crystal  space group  case  experiment  functional  remark  result
MgAg3Ga3  R-3m  -  -  r2SCAN+SOC  -  average DOS within approximately ±0.4 eV of the Fermi level 0.296 states/eV per atom
HgS<sub>3</sub>Te<sub>2</sub>Zn<sub>4</sub>  R3m  (11-20)-oriented surface, 6.1 Å thick layer  -  HSE12  -  theoretical direct band gap 2.852 eV
CrTa<sub>3</sub>  P4/mmm  neutral B at an interstitial site (B<sub>i</sub>), 32-atom simulation cell, Cr-rich chemical potentials  -  HSE  doubtful: it includes the strain energy of another functional's geometry  formation energy -0.63 eV
Mo<sub>3</sub>Si<sub>4</sub>  I4/mmm  -  -  r²SCAN  -  lattice parameter a 3.184 Å; c-axis length 18.90 Å
GeLa<sub>2</sub>Pd<sub>2</sub>  P4/mbm  -  -  vdW-DF3-opt1  -  average DOS within approximately ±0.2 eV of the Fermi level 0.633 states/eV per atom
Ba<sub>2</sub>BiHgSb  Cmc2<sub>1</sub>  (100)-oriented surface, 4.9 Å thick layer  -  SG4  doubtful: it includes the strain energy of another functional's geometry  surface formation energy 0.51 J/m2
zeta′-Au<sub>5</sub>Sn  -  -  -  DFT-LDA  -  average DOS within approximately ±0.4 eV of the Fermi level 0.277 states/eV per atom
BaInPt<sub>2</sub>  R-3m  (11-20)-oriented surface, 6.9 Å thick layer  -  AM05  -  WF 3.26 eV
Cu<sub>3</sub>Si  Pm-3m  (111)-oriented surface, 10.4 Å thick layer  -  HSE  -  WF 4.78 eV
C<sub>4</sub>NbTaTi<sub>2</sub>  R-3m  neutral missing Ta atom (VTa), 32-atom cell, chemical potentials of the pure elements  -  BEEF-vdW  doubtful: it includes the strain energy of another functional's geometry  formation energy 6.28 eV
B<sub>2</sub>V<sub>3</sub>  P4/mbm  Ag dopant on a vanadium site (Ag<sub>V</sub>) (6-fold site), 1 out of 18  -  HSE  -  energy of substitution 5.42 eV
W2TiMoTe8  P1  -  -  HSE  -  average DOS within approximately ±0.4 eV of the Fermi level 0.314 states/eV per atom
P<sub>2</sub>RhRuSr  I-4m2  (100)-oriented surface, 7.9 Å thick layer  -  r²SCAN  -  ⟨d<sub>NN</sub>⟩ 2.441 Å; film thickness (nucleus to nucleus) 7.464 Å; closest atom–atom distance 2.239 Å
GeS  R3m  (11-20)-oriented surface, 11.3 Å thick layer  GeS (orthorhombic layered, Pnma): ionisation energy = 5.74 eV (XPS)  GGA-PBEsol  -  IP 4.87 eV
Ni<sub>6</sub>TaV<sub>2</sub>Zn<sub>3</sub>  Cmmm  -  -  r²SCAN  -  theoretical band gap 0.00 eV
Ba<sub>2</sub>O<sub>2</sub>S<sub>2</sub>Si  P2<sub>1</sub>/m  (010)-oriented surface, 6.1 Å thick layer  -  HSE  -  ⟨d<sub>NN</sub>⟩ 2.017 Å; film thickness (nucleus to nucleus) 3.831 Å; closest atom–atom distance 1.609 Å
Al<sub>9</sub>Cu<sub>2</sub>Pt<sub>4</sub>  P3m1  Ga dopant on an Al site (GaAl) (site 6 of 9), 1 out of 27  -  GGA-PBEsol  -  average DOS within approximately ±0.4 eV of the Fermi level 0.202 states/eV per atom
Cr3Ni12Zn  P4/mmm  -  -  MACE-MPA-0 (machine-learned potential)  -  Hill-averaged shear modulus G<sub>H</sub> 104.2 GPa; Hill-averaged Young's modulus 264.8 GPa; elastic constant C<sub>11</sub> 289.4 GPa; elastic constant C<sub>12</sub> 144.0 GPa; elastic constant C<sub>13</sub> 144.7 GPa; elastic constant C<sub>33</sub> 290.9 GPa
InGa2P3  P-4m2  -  -  MS0  -  theoretical widest gap in the density of states around E<sub>F</sub> 1.729 eV; theoretical energy gap between occupied and unoccupied states 1.729 eV
Al<sub>2</sub>InSb<sub>3</sub>  C2  (100)-oriented surface, 20.0 Å thick layer  -  HSE  -  theoretical band gap 1.28 eV
CLi<sub>2</sub>O<sub>3</sub>  P6<sub>3</sub>/mmc  -  CLi2O3 (monoclinic, C2/c): refractive index = 1.43 (at 589 nm, lower of two listed values)  G0W0+BSE  -  electron–hole binding energy of the lowest direct excitonic state 2.421 eV; refractive index at 589 nm including excitonic effects 1.611
Ni3Fe  P63/mmc  (0001) surface, 6.0 Å film  -  SCAN+rVV10  doubtful  spin polarisation of the electronic states near the Fermi level -69.13 %
Ga<sub>4</sub>Zr<sub>5</sub>  P6<sub>3</sub>/mcm  Hg dopant on a Ga site (HgGa) (8-fold site), 1 out of 16  -  r²SCAN  -  energy of substitution 1.21 eV
YPd6Zn5  Cmmm  (010) surface, 12.3 Å film  -  SOGGA  doubtful: it includes the strain energy of another functional's geometry  surface formation energy 1.73 J/m2
CoPt<sub>7</sub>  Fm-3m  Ir dopant on a Co site (IrCo), 1 out of 4  -  HSEsol  -  average DOS within approximately ±0.4 eV of the Fermi level 0.583 states/eV per atom; spin polarisation of the electronic states near the Fermi level -32.17 %; maximum site-projected spin moment 2.511 μ_B
Pb2SnSTe2  P-3m1  (11-20) surface, 4.4 Å film  -  r²SCAN  -  theoretical band gap 1.40 eV
HgSSe<sub>3</sub>TeZn<sub>4</sub>  Pm  -  -  Stillinger-Weber (force field)  -  compression modulus 74 GPa
As<sub>4</sub>Ca<sub>2</sub>Ni<sub>3</sub>Pd  P-4m2  -  -  GGA-PBEsol  -  average DOS within approximately ±0.4 eV of the Fermi level 0.543 states/eV per atom
In<sub>2</sub>MgRu  Cmcm  (110)-oriented surface, 9.7 Å thick layer  -  r²SCAN  -  surface formation energy 1.23 J/m2
Ga<sub>4</sub>In<sub>2</sub>SeTe<sub>5</sub>  Cm  two-dimensional (2D) nanosheet, layer count 2  -  mTASK  doubtful  IP 4.99 eV
BaO<sub>3</sub>Zr  I4/mcm  -  BaO3Zr (cubic perovskite, Pm-3m): band gap = 5.3 eV  DFT-LDA  -  theoretical widest gap in the density of states around E<sub>F</sub> 3.103 eV; theoretical energy gap between occupied and unoccupied states 3.103 eV
Cu<sub>2</sub>Na<sub>2</sub>S<sub>4</sub>Zr  C2/m  (010)-oriented surface, 7.4 Å thick layer  -  HSE12s  -  theoretical band gap 2.41 eV